DFT results

Calculations on Ta₁₀Ge₅Si (Fmm2, no. 42) ((001) plane strained biaxially by +2.4%) with PBEsol yield a cell volume per atom of 16.7 Å³/atom. With r²SCAN, we obtain for NaCoMo₂O₈ (P1̄, no. 2) a largest local spin magnetic moment μ_spin of 3.080 Bohr magnetons. With PBE, we obtain for GeSi₅C₅Sn (R3, no. 146) ((0001) plane strained biaxially by -1%) a static dielectric constant of 12.7. Calculations on Zn₆SSe₅ (R3, no. 146) with SevenNet-l3i5 (machine-learned potential) yield a lowest zone-centre optic mode frequency (negative when imaginary) of 54.04 cm^-1. Calculations on Sb₂Se₂Te (R3̄m, no. 166) (uniaxial [11̄00] strain of -1.5%, laterally clamped) with PBE+D3(BJ) yield an E_strained − E_unstrained of 1.825 meV per atom and a uniaxial stress σ (positive in tension) of -1.377 GPa. With PBE, we obtain for SnSiO₄ (I4₁md, no. 109) (+0.5% [001] uniaxial strain) a cell parameter a of 6.453 Å, a c-axis lattice parameter of 5.974 Å, a D_calc of 5.629 g cm⁻³, a mean distance to the closest neighbouring atom of 1.826 Å, a smallest first-neighbour distance of tin of 2.035 Å and a longest Sn bond length in the first coordination shell of 2.073 Å. Calculations on Li5Ni2Mn5O12 (C2) with PBE+U yield a largest local spin magnetic moment μ_spin of 4.470 Bohr magnetons. With PBE+D3(BJ), we obtain for cinnabar (HgS) (P3₂21, no. 154) (-3% biaxial strain parallel to (0001), zero out-of-plane strain) a lowest zone-centre optic mode frequency (negative when imaginary) of 35.06 cm^-1. With PBEsol, we obtain for In₃Ga₃N₄As₂ (Cm, no. 8) a smallest first-neighbour distance of gallium of 1.932 Å and a longest Ga bond length in the first coordination shell of 2.341 Å. With PET-OMat-S (machine-learned potential), we obtain for TaZrC₂ (R3̄m, no. 166) (in the TaNbC₂ lattice) an isotropic shear modulus μ (Hill approximation) of 210.1 GPa, an isotropic Young's modulus in the Voigt–Reuss–Hill (VRH) scheme of 521.3 GPa, a single-crystal elastic constant C11 of 597.3 GPa, a single-crystal elastic constant C12 of 179.7 GPa, a single-crystal elastic constant C13 of 224.9 GPa and a single-crystal elastic constant C33 of 559.9 GPa. As measured, unstrained Cu2ZnSnS4 (I-4) has a volume of 20.02 Å³/atom (293 K, diffraction). With PBEsol, we obtain for Cu2ZnSnS4 (I-4) (+1.5% uniaxial strain along [001]) a cell volume per atom of 19.6 Å³/atom. With PET-OMat-S (machine-learned potential), we obtain for MgHgS2 (P-4m2) a cell volume per atom of 24.9 Å³/atom.